Computed values

alpha-quartz-type gallium arsenate in P3₁21
functional: rVV10
a-axis length: 4.992 Å
length of lattice vector c: 11.575 Å
observed: a = 5 Å (low quartz type)

aluminum oxychloride in Pmmn
functional: DFT-HSE06
V/N: 16.7 Å^3/atom
observed: volume 16.71 Å³/atom (diffraction)

Rb2Zn3(SeO3)4 in P21/c
functional: HSE06+D3
theoretical Eg: 5.69 eV

barium gadolinium niobate in I4/m
functional: r2SCAN+D3, with HSE06's ε∞
ε(0): 43.0
observed: static permittivity 40 (Hakki-Coleman resonator)

alpha-TeO2 in P41212
functional: SCAN
heat of formation: -1.09 eV per atom
observed: formation enthalpy -77.1 kcal/mol (298 K)

rubidium iron molybdate in P-3m1
functional: r2SCAN+D4
a-axis length: 5.689 Å
length of lattice vector c: 7.369 Å
observed: a = 5.69, c = 7.48 Å

cubic cesium lead chloride in Pm-3m
functional: SCAN
V/N: 36.0 Å^3/atom
observed: volume 35.22 Å³/atom (diffraction)

K₂ZnSn₂Se₆ in P4/ncc
functional: DFT-PBEsol
V/N: 29.4 Å^3/atom
observed: volume 29.55 Å³/atom (293 K, diffraction)